Simulation summary

GGA-PBE predicts that LaYCo4P4 (C2/m) (-1% biaxial strain in the (001) plane) has a lattice constant a of 10.31 Å, a lattice constant b of 3.861 Å, a lattice constant c of 7.838 Å, a density of 6.734 g/cm³, a mean distance to the nearest neighbour of 2.388 Å and a shortest distance from Co to its first shell of neighbours of 2.228 Å. GGA-PBEsol predicts that monteponite (cadmium oxide) has a lattice constant a of 4.686 Å, a density of 8.287 g/cm³, a mean distance to the nearest neighbour of 2.343 Å, a shortest distance from Cd to its first shell of neighbours of 2.343 Å and a longest distance from Cd to its first shell of neighbours of 2.343 Å. In the lab, it shows a = 4.69 Å (sodium chloride structure, 298 K) and a density of 8.1 g/cm³ (298 K). GGA-PBE gives β-PtO2 (Pnnm) (-1.2% biaxial strain in the (001) plane) a lattice constant a of 4.492 Å, a lattice constant b of 4.540 Å, a lattice constant c of 3.206 Å, a density of 11.53 g/cm³, a mean distance to the nearest neighbour of 2.015 Å and a shortest distance from Pt to its first shell of neighbours of 2.015 Å. Measurements on PtO2 (Pnnm) find a = 4.484, b = 4.539, c = 3.136 Å (experimental value quoted from Range et al. 1987, on the paper's own axes). Measurements on unstrained PtO2 (P-3m1) find a density of 10.2 g/cm³. GGA-PBE gives cubic TlO4Cl (F-43m, no. 216) a lattice constant a of 7.803 Å, a density of 4.248 g/cm³, a mean distance to the nearest neighbour of 1.773 Å, a shortest distance from O to its first shell of neighbours of 1.472 Å and a longest distance from O to its first shell of neighbours of 1.472 Å. In the lab, it shows a = 7.72 Å (cubic, high-temperature phase, above 266 C). In the lab, TlO4Cl (Pnma) shows a density of 4.89 g/cm³ (288 to 298 K). r²SCAN gives monoclinic ordered Hf0.5Ti0.5O2 (C2/m, no. 12) a lattice constant a of 12.63 Å, a lattice constant b of 3.851 Å, a lattice constant c of 6.763 Å, a density of 6.122 g/cm³, a mean distance to the nearest neighbour of 1.903 Å and a β of the conventional cell of 106.7 °. Measurements on Hf0.5Ti0.5O2 (Pbcn) find a density of 7.21 g/cm³. GGA-PBE gives monoclinic ordered Si2.5Ge0.5N4 (Pm, no. 6) (+1.5% biaxial strain in the (001) plane) a lattice constant a of 7.834 Å, a lattice constant b of 2.999 Å, a lattice constant c of 7.708 Å, a density of 3.458 g/cm³, a mean distance to the nearest neighbour of 1.756 Å and a shortest distance from Si to its first shell of neighbours of 1.726 Å. GGA-PBEsol gives orthorhombic Hf2Mo2CN (Cmmm, no. 65) (+1% biaxial strain in the (010) plane) a lattice constant a of 7.042 Å, a lattice constant b of 7.532 Å, a lattice constant c of 3.143 Å, a density of 11.45 g/cm³, a mean distance to the nearest neighbour of 2.139 Å and a shortest distance from Mo to its first shell of neighbours of 2.106 Å. GGA-PBEsol gives orthorhombic iron monoboride (FeB) (Pnma, no. 62) (-1% uniaxial strain along [001]) a lattice constant a of 5.331 Å, a lattice constant b of 2.950 Å, a lattice constant c of 3.918 Å, a density of 7.185 g/cm³, a mean distance to the nearest neighbour of 1.947 Å and a shortest distance from Fe to its first shell of neighbours of 2.102 Å. In experiments on FeB (Pnma), a = 5.493 Å (polycrystal, XRD, on the paper's own axes). In experiments on unstrained FeB (Pnma), the density is 6.75 g/cm³. GGA-PBEsol predicts that tetragonal Pb4SnSe5 (I4/mmm, no. 139) has a lattice constant a of 4.293 Å, a lattice constant c of 30.36 Å, a density of 7.968 g/cm³, a mean distance to the nearest neighbour of 3.015 Å, a shortest distance from Se to its first shell of neighbours of 2.973 Å and a longest distance from Se to its first shell of neighbours of 3.082 Å. r²SCAN predicts that tetragonal PdAuAg6 (P4/mmm, no. 123) (-3% uniaxial strain along [001]) has a lattice constant a of 4.137 Å, a lattice constant c of 7.913 Å, a density of 11.66 g/cm³, a mean distance to the nearest neighbour of 2.852 Å, a shortest distance from Au to its first shell of neighbours of 2.883 Å and a longest distance from Au to its first shell of neighbours of 2.925 Å. GGA-PBE predicts that hexagonal HoCo5Si (P63/mmc, no. 194) has a lattice constant a of 4.716 Å and a lattice constant c of 18.83 Å. GGA-PBEsol gives hexagonal Ti2V (P-6m2, no. 187) a lattice constant a of 4.444 Å, a lattice constant c of 2.683 Å, a density of 5.307 g/cm³ and a mean distance to the nearest neighbour of 2.605 Å.